Simulation summary

formula & symmetry & theory & result & experiment \\
\hline
CdCsTe3U & Cmcm, No. 63 & r²SCAN+rVV10 & sizes of spin moments (with spin-orbit coupling, U) 2.72 μB; net spin moment (with spin-orbit coupling) 2.89 μB per formula unit & - \\
BiLa2O5 & P21/c, No. 14 & r2SCAN & formation energy -2.73 eV per atom & - \\
AgBr6CrCs2 & Fm-3m, No. 225 & r²SCAN+U+rVV10 & field gradient Vzz (Cs) -0.006 ×10²¹ V/m²; field gradient's asymmetry (Cs) 0.00; quadrupole coupling size (Cs) 0.0005 MHz; highest NQR line (Cs) 0.0001 MHz; field gradient Vzz (Ag) 0.27 ×10²¹ V/m²; field gradient's asymmetry (Ag) 0.00 & - \\
Ba2InLaTe5 & Cmc21, No. 36 & r²SCAN+rVV10 shifted to the HSE06 gap & refractive index at long wavelengths 2.76; electronic permittivity 7.60; refractive index at 589 nm 3.12; birefringence at long wavelengths 0.142; birefringence at 589 nm 0.276; onset of direct absorption at 1 per μm 1.47 eV & - \\
La2Ru2Ga3 & P-1 & r2SCAN & states at the Fermi level 0.48 per eV per atom & - \\
CaGeS4Sr & P21/m, No. 11 & r²SCAN shifted to the HSE06 gap & refractive index at long wavelengths 2.19; electronic permittivity 4.80; refractive index at 589 nm 2.27; birefringence at long wavelengths 0.038; birefringence at 589 nm 0.035; Abbe number 20 & - \\
Al3MgZn3 & P63/m, No. 176 & r2SCAN & mean Bader charge (Mg) 1.57 e; mean Bader charge (Zn) -0.82 e; mean Bader charge (Al) 0.30 e & - \\
AgHf2Zn6 & P6/mmm, No. 191 & r2SCAN & electrons per atom (filled shells, Hf 5d) 3.8; band centre from the Fermi level (filled shells, Hf 5d) -2.06 eV; electrons per atom (filled shells, Ag 4d) 9.9; band centre from the Fermi level (filled shells, Ag 4d) -5.02 eV; electrons per atom (filled shells, Zn 3d) 9.9; band centre from the Fermi level (filled shells, Zn 3d) -7.47 eV & - \\
Al2FeRu & P4/mmm, No. 123 & r2SCAN & field gradient Vzz (Fe) 5.83 ×10²¹ V/m²; field gradient's asymmetry (Fe) 0.11; field gradient Vzz (Ru) -3.84 ×10²¹ V/m²; field gradient's asymmetry (Ru) 0.04; quadrupole coupling size (Ru) 42.7 MHz; highest NQR line (Ru) 12.8 MHz & - \\
Rb2Ni3F8 & C2/m & r²SCAN+U & magnetic moment 0.46 μB per atom & - \\
PbCu3V2O8Cl2 & Ibam & r²SCAN+U & volume 14.5 Å³ per atom & volume 14.53 Å³/atom (diffraction) \\
Ir3Pt & P4/mmm, No. 123 & r2SCAN & plasma frequency 8.04 eV; rms Fermi velocity 5.93 ×10⁵ m/s; resistivity times mean free path 4.84 ×10⁻¹⁶ Ω m²; lowest plasma frequency 7.21 eV; highest plasma frequency 8.43 eV; resistivity times mean free path along best axis 4.32 ×10⁻¹⁶ Ω m² & - \\
FeGa2Pd9 & P4/mmm, No. 123 & r2SCAN & formation energy -0.35 eV per atom & - \\
Ca2MoNbO6 & P21/c, No. 14 & r²SCAN+U & electron mass (along b) 0.58 m_e; electron mass (along a) 0.90 m_e; electron mass (normal to the ab plane) 16 m_e & - \\
BaGe2MnS6 & C2/c, No. 15 & HSE06 & computed least direct gap 2.59 eV & - \\
IrMg3Sn3 & P63/mmc, No. 194 & r2SCAN & permittivity at 633 nm (ε1) -12; permittivity at 633 nm (ε2) 29 & - \\